Calculated properties

## RbCu2Cl2I [P2_1/m]
SevenNet-l3i5 (machine-learned potential) results
remark: doubtful: it relaxed to a cell whose proportions differ from the given one's by over 8%
mean atomic volume: 28.9 Å³ per atom

## Sc2Cu4Al3Ga3 [P6/mmm], superlattice, 2/2 stacking
PBEsol results
mean atomic volume: 15.3 Å³ per atom

## SrCaNi2Sn2Ge4 [Aem2], superlattice, 2/2 stacking
r2SCAN results
mean atomic volume: 20.5 Å³ per atom

## NbCoNi4 [F-43m]
PET-OMat-S (machine-learned potential) results
mean atomic volume: 12.0 Å³ per atom

## FePdNi2 [P4/mmm]
MACE-MPA-0 (machine-learned potential) results
mean atomic volume: 12.5 Å³ per atom

## V3Mo3Sn2 [R32], superlattice, 1/1 stacking
PET-MAD-S 1.6 (machine-learned potential) results
mean atomic volume: 15.7 Å³ per atom

## Ni2GaSiGe2 [P1]
PET-OMat-S (machine-learned potential) results
mean atomic volume: 14.4 Å³ per atom

## rutile-type ZrO2
SevenNet-0+D3(BJ) (machine-learned potential) results
mean atomic volume: 13.1 Å³ per atom
lab value: ZrO2 (P21/c): volume 11.73 Å³/atom (298 K, diffraction)

## Pt3Rh3Mg4In2 [P4/mmm], superlattice, 1/1 stacking
HSE06 results
mean atomic volume: 15.7 Å³ per atom

## Zr2Cu2SiGeP2 [P2_1/m], superlattice, 2/2 stacking
PBEsol results
mean atomic volume: 15.0 Å³ per atom

## chalcopyrite CuGaS2 [I-42d]
HSE06 results
mean atomic volume: 18.9 Å³ per atom
lab value: volume 18.72 Å³/atom (diffraction)

## AlGaSe3 [Pmm2], superlattice, 2/2 stacking
r2SCAN+D4 results
mean atomic volume: 24.8 Å³ per atom